Calculated properties

crystal, symmetry, system, theory, remark, bulk modulus [GPa], measured
PtInNb₆, Pm-3, (1+1) SL, SevenNet-l3i5 (machine-learned potential), -, 173, -
KNaLi2Te2, Pccm, 2 + 2 superlattice, MACE-MPA-0+D3(BJ) (machine-learned potential), -, 27, -
Al3P2As, Cm, -, GFN1-xTB (tight binding), -, 69, -
ordered Nb₀.₅Ta₀.₅Si₂, F222, -, PET-OMAD-S (machine-learned potential), -, 169, -
ordered Zr₀.₅Ti₀.₅Si, Pmc2₁, (4+4) SL, PET-OMat-S (machine-learned potential), -, 139, -
TaMoW6, R-3m, 1 + 1 superlattice, PET-OMAD-S (machine-learned potential), -, 276, -
TaPr₂SbTe₂, P-4m2, (1+1) SL, PET-OMat-S (machine-learned potential), doubtful: it relaxed to a cell whose proportions differ from the given one's by over 8%, 58, -
Zr₂Hf₂CN₃, C2/m, (2+2) SL, PET-OMat-S (machine-learned potential), -, 239, -
SnTiO₄, P-42₁m, (2+2) SL, rigid-ion Morse (force field), -, 220, -
ordered AlSb₀.₅As₀.₅, P-4m2, (1+1) SL, GGA-PBE, -, 57, -
ordered In₀.₅Ga₀.₅Sb₀.₇₅P₀.₂₅, Cmm2, (1+1) SL, PET-OMAD-S (machine-learned potential), -, 50, -
NiMnCo₄Fe₂, P4/mmm, (1+1) SL, MEAM (force field), -, 203, -
rutile TiO2, P42/mnm, -, GGA-PBE, -, 210, "bulk modulus = 211.5 GPa (rutile, adiabatic)"
ordered In₀.₅Ga₀.₅P₀.₅As₀.₅, Pmm2, (1+1) SL, BLYP, -, 49, -
B2 FeCr, -, (1+1) SL, MEAM (force field), -, 182, -
KLaSb, Imm2, -, MACE-MPA-0 (machine-learned potential), -, 32, -
GeSSe, P3m1, -, PBE+D3(BJ), -, 39, -
gallium(III) antimonide (GaSb), -, -, r²SCAN, -, 54, bulk modulus = 56.5 GPa
Zn₃Mg₃S₄Se₂, R3, (1+1) SL, PET-MAD-S 1.6 (machine-learned potential), -, 61, -
ordered In₀.₅Al₀.₅ScO₃, R3, -, DFT-LDA, -, 204, -
AgNaCl₂, P4/mmm, (1+1) SL, GGA-PBE, -, 33, -
IrGaRe₆, P4/mmm, (1+1) SL, PET-OMat-S (machine-learned potential), -, 291, -
SnZrSrBaO₆, P4mm, (1+1) SL, MACE-MPA-0+D3(BJ) (machine-learned potential), -, 146, -
RuAlBi₂O₆, R3, (1+1) SL, MACE-MPA-0 (machine-learned potential), -, 107, -
AgMgLi₂, Pmma, (2+2) SL, SevenNet-0 (machine-learned potential), -, 32, -
HfTiZr2N4, Cm, 1 + 1 superlattice, PET-OMat-S (machine-learned potential), -, 239, -
TiTaNbC3, P3m1, -, PET-OMat-S (machine-learned potential), -, 280, -
WMoCSi, P3m1, -, PET-OMat-S (machine-learned potential), -, 259, -
rock-salt scandium(III) nitride, -, -, rev-vdW-DF2, -, 208, "bulk modulus = 221 GPa (powder, synchrotron XRD in a diamond anvil cell to 53.9 GPa)"
ordered ZrMo₀.₅W₀.₅Ge₂Si₂, Pmm2, (1+1) SL, PET-OMAD-S (machine-learned potential), -, 151, -
wurtzite AlAs, P63mc, -, GFN1-xTB (tight binding), -, 67, "AlAs (zincblende, F-43m): bulk modulus = 77 GPa"
GeSi₂, I4₁/amd, -, rSCAN, -, 89, -